Computed values

[PBE+D3(BJ)] NbW3Se8 (space group Pmm2), -3% biaxial strain in the (010) plane, other dimensions held: average distance from each atom to its closest neighbor = 2.525 angstrom, minimum first-shell distance around Se = 2.520 angstrom, maximum distance from Se to its first-shell neighbors = 2.556 angstrom
[DFT-LDA] Ge2SbGaTe5 (space group P3m1), +1% biaxial strain in the (0001) plane, other dimensions held (remark: doubtful): electronic DOS in a window of about ±0.2 eV centered on the Fermi energy = 0.255 states/eV per atom
[DFT (PBE)] ordered Ga1.5Al0.5O3 (space group R-3, #148): E_f = -2.11 eV per atom
[PET-OMAD-S (machine-learned potential)] CaLaSn6 (space group P4/mmm, #123): V/N = 26.2 Å^3/atom
[DFT (r2SCAN)] K2GeBr6 (space group Fm-3m, #225): E_f = -1.34 eV per atom
[BLYP] rutile SnO2 (space group P42/mnm), +3.6% biaxial strain in the (001) plane: V/N = 14.1 Å^3/atom [experiment: unstrained SnO2 (P42/mnm): volume = 11.91 Å³/atom (diffraction)]
[DFT (PBE)] Ga2AlPAs2 (space group Imm2), +0.5% biaxial strain in the (001) plane: lowest q = 0 optical phonon frequency ν_opt (minus sign if imaginary) = 76.90 cm-1
[DFT (PBE)] rhombohedral Ni3Se2 (space group R32), -1% biaxial strain in the (0001) plane: electronic DOS in a window of about ±0.2 eV centered on the Fermi energy = 0.436 states/eV per atom, strain energy per atom = 2.460 meV/atom, mean in-plane stress (negative in compression) = -2.450 GPa
[PET-OMat-S (machine-learned potential)] Al2PSb (space group R3m): VRH shear modulus G = 31.36 GPa, VRH-averaged elastic modulus E = 80.01 GPa, elastic stiffness constant C11 = 104.7 GPa, elastic stiffness constant C12 = 35.65 GPa, elastic stiffness constant C13 = 33.26 GPa, elastic stiffness constant C33 = 122.8 GPa
[DFT (PBE)] BiNbSe4 (space group Cm, #8): density = 6.041 g/cm^3, average distance from each atom to its closest neighbor = 2.636 angstrom, lattice constant a = 13.63 angstrom, cell parameter along the b axis = 3.674 angstrom, cell parameter along the c axis = 6.854 angstrom, lattice angle β of the conventional cell = 98.32 °
[DFT (r2SCAN)] ordered Si0.5Ge0.25Sn0.25 (space group R3m, #160): calculated band gap Eg = 0.16 eV
[DFT (r2SCAN)] NiAgIr2 (space group P4mm, #99): E_f = 0.18 eV per atom
[DFT (PBE)] ZnO (space group P63mc, #186): elastic stiffness constant C13 = 87.76 GPa, elastic stiffness constant C33 = 211.2 GPa, elastic stiffness constant C44 = 35.83 GPa, νH = 0.355, polycrystalline P-wave velocity = 5.793 km/s, S-wave velocity of the polycrystalline material = 2.743 km/s [experiment: ZnO (hexagonal, P63mc): Poisson's ratio = 0.358 (polycrystal, 293 K); ZnO (hexagonal, point group 6mm, P63mc): longitudinal speed of sound = 6400 m/s (single crystal, extensional mode); ZnO (wurtzite, P63mc): transverse speed of sound = 2945 m/s, or 2.945 km/s]
[DFT (r2SCAN)] SnSiO4 (space group Pnc2): lattice constant a = 4.827 angstrom, cell parameter along the b axis = 4.479 angstrom, cell parameter along the c axis = 5.447 angstrom, density = 5.944 g/cm^3, average distance from each atom to its closest neighbor = 1.777 angstrom
[DFT-LDA] Ta2RuN3 (space group P-6, #174): electronic DOS in a window of about ±0.2 eV centered on the Fermi energy = 0.617 states/eV per atom
[DFT (PBEsol)] B4NP3 (space group Pmm2, #25): V/N = 10.1 Å^3/atom
[WC] CuScNF (space group P3m1, #156): E_f = -1.58 eV per atom
[MACE-MPA-0 (machine-learned potential)] Li3Na (space group Fm-3m): V/N = 24.1 Å^3/atom
[DFT (r2SCAN)] ZrAlB4 (space group Pmmm, #47), ε_biax = +1% in the (001) plane: electronic DOS in a window of about ±0.2 eV centered on the Fermi energy = 0.156 states/eV per atom
[DFT (PBE)] rhombohedral LaGaO3 (space group R-3c, #167): density = 7.006 g/cm^3, average distance from each atom to its closest neighbor = 2.086 angstrom, lattice constant a = 5.595 angstrom, cell parameter along the c axis = 13.46 angstrom, La-site bond length averaged over the 6 nearest neighbours = 2.602 angstrom [experiment: a = 5.579, c = 13.54 Å (high-temperature, LaAlO3 type, high-temperature phase, hexagonal axes); LaGaO3 (perovskite, Pnma): density = 7.208 g/cm³ (from unit-cell volume)]
[PBE+U] LiCoOsO4 (space group P4122): V/N = 11.0 Å^3/atom
[DFT (PBE)] zinc-blende GaSb (space group F-43m) (remark: without LO-TO splitting): highest phonon wavenumber at q = 0 (without LO–TO splitting) = 215 cm-1 [experiment: highest zone-centre phonon = 225.6 cm⁻¹ (zinc blende, Raman scattering)]
[DFT (r2SCAN)] AlNbCo6 (space group P4/mmm, #123) (remark: doubtful: it includes the strain energy of another functional's geometry): E_f = -0.06 eV per atom
[rVV10] Hf2Si4C5 (space group R-3m, #166), lattice parameters set to Ti2Si4C5 values: average distance from each atom to its closest neighbor = 1.960 angstrom, Hf-site bond length averaged over the 3 nearest neighbours = 2.192 angstrom
[PET-OMat-S (machine-learned potential)] GeSn7 (space group P-43m), +0.8% uniaxial strain along [110]: V/N = 35.2 Å^3/atom
[DFT (r2SCAN)] Zn3SSe2 (space group Cmc21), -3% biaxial strain in the (100) plane: lattice constant a = 12.13 angstrom, cell parameter along the b axis = 6.608 angstrom, cell parameter along the c axis = 6.261 angstrom, density = 5.109 g/cm^3, average distance from each atom to its closest neighbor = 2.348 angstrom, minimum first-shell distance around S = 2.307 angstrom
[GFN1-xTB (tight binding)] ordered InP0.5As0.5 (space group P-4m2, #115), +2.4% shear, axes [110] and [001] (remark: without LO-TO splitting): highest phonon wavenumber at q = 0 (without LO–TO splitting) = 328 cm-1
[DFT (PBE)] ordered Zr0.5Ti0.5VSi2 (space group Pmm2, #25): E_f = -0.41 eV per atom
[CHGNet 0.3.0 (machine-learned potential)] La2IrIn8 (space group P4/mmm, #123), +3.6% biaxial strain in (001), no Poisson relaxation: strain energy per atom = 19.12 meV/atom, mean in-plane stress (negative in compression) = 3.156 GPa
[LDA (VWN)] KAgBr3 (space group R3c, #161): calculated band gap Eg = 0.00 eV
[PBE+D3(BJ)] TiNbS4 (space group P3m1, #156): E_f = -1.27 eV per atom
[DFT (PBE)] Ta7NbC8 (space group C2/m): electronic DOS in a window of about ±0.4 eV centered on the Fermi energy = 0.323 states/eV per atom, VRH shear modulus G = 215.7 GPa, VRH-averaged elastic modulus E = 528.8 GPa